Calculated properties

## monoclinic WO3 (space group P2_1/c), -2% uniaxial deformation along [100]
r²SCAN results
atomic volume: 13.2 Å³ per atom
experiment: unstrained WO3 (P21/c): volume = 13.24 Å³/atom (diffraction)

## rhombohedral GdScO2 (space group R-3m), under 8 GPa pressure
GGA-PBEsol results
net spin moment: 1.75 Bohr magnetons per atom

## orthorhombic ordered Ba2Zn0.5Cd0.5 (space group Cmmm)
r2SCAN+SOC results
E_form: -0.20 eV atom⁻¹

## trigonal LiI (space group P-3m1), +1% uniaxial deformation along [1-100]
rev-vdW-DF2 results
calculated lowest direct bandgap: 3.914 eV
experiment: unstrained LiI (NaCl structure, Fm-3m): band gap = 6.1 eV

## hexagonal Pt2B (space group P6_3/mmc)
r²SCAN results
atomic volume: 12.8 Å³ per atom

## rhombohedral Sn2AsS (space group R-3m)
HSE results
atomic volume: 23.8 Å³ per atom

## rhombohedral Rb4HgSb2 (space group R-3m)
GGA-PBEsol results
remark: without LO-TO splitting
ω_max(Γ): 187 cm-1

## Ga2AlAs3 (space group C222)
r²SCAN results
lattice parameter a: 5.672 angstrom
b: 17.02 angstrom
lattice constant c: 5.670 angstrom
volumetric mass density: 4.748 g cm⁻³
mean nearest-neighbour distance: 2.455 angstrom

## ilmenite-type MgSnO3 (space group R-3)
GGA-PBEsol results
atomic volume: 11.3 Å³ per atom

## Cu2CaGeS2Te2 (space group Fmm2)
r²SCAN results
calculated lowest direct bandgap: 1.323 eV

## orthorhombic Ga2AlPSb2 (space group Imm2)
r²SCAN results
directionally averaged hole effective mass (harmonic mean): 0.137 m_e
Hill shear modulus: 38.76 GPa
modulus of elasticity (Hill average): 96.57 GPa
ν_H: 0.246
theoretical Vickers hardness (H_v, empirical model): 5.852 GPa

## trigonal Sr3SSe2 (space group P-3m1), under 0.5 GPa pressure
HSE results
calculated lowest direct bandgap: 3.732 eV

## rhombohedral MgHgZn3Te5 (space group R3m)
r²SCAN results
atomic volume: 30.9 Å³ per atom

## orthorhombic AlSBr (space group Pmn2_1)
r2SCAN+D3(BJ) results
volumetric mass density: 2.998 g cm⁻³
mean nearest-neighbour distance: 2.255 angstrom
lattice parameter a: 3.689 angstrom
b: 7.934 angstrom
lattice constant c: 5.259 angstrom
avg. NN distance at the Al site (4 neighbors): 2.278 angstrom

## tetragonal Rb2CsTeH (space group P4/mmm)
GGA-PBEsol results
Debye temperature Θ_D from the average sound velocity: 157.7 K

## monoclinic SnWMoS6 (space group Cm)
rVV10 results
Hill shear modulus: 22.37 GPa
modulus of elasticity (Hill average): 56.78 GPa
ν_H: 0.269

## cubic CaMg3Te4 (space group P-43m)
HSE results
remark: doubtful: it includes the strain energy of another functional's geometry
mixing enthalpy with respect to F-43m MgTe and F-43m CaTe: 22.35 meV atom⁻¹

## trigonal MnTaGaC (space group P-3m1)
GGA-PBEsol results
compression modulus: 192 GPa

## orthorhombic InAlPBi (space group P222_1), at the lattice parameters of InAlPSb
HSEsol results
calculated lowest direct bandgap: 0.280 eV

## orthorhombic YSc2GaN4 (space group Cmmm), (001) plane strained biaxially by -1.6%
PET-OMat-S (machine-learned potential) results
atomic volume: 11.7 Å³ per atom

## Hf3TaCN3 (space group P4/mmm)
r2SCAN+D3(BJ)-ATM+SOC results
atomic volume: 11.4 Å³ per atom

## monoclinic La4SeS3Po2 (space group Cm)
r²SCAN results
average electronic part of the relative permittivity: 7.252
long-wavelength index of refraction (isotropic average): 2.693

## L10 VPt, +1% uniaxial deformation along [001]
MEAM (force field) results
atomic volume: 14.1 Å³ per atom
experiment: unstrained VPt (P4/mmm): volume = 14.08 Å³/atom (diffraction)

## monoclinic ZrNbTi2Si4 (space group Pm)
r2SCAN+SOC results
N(E) within ~0.2 eV of E_F: 0.443 states/eV per atom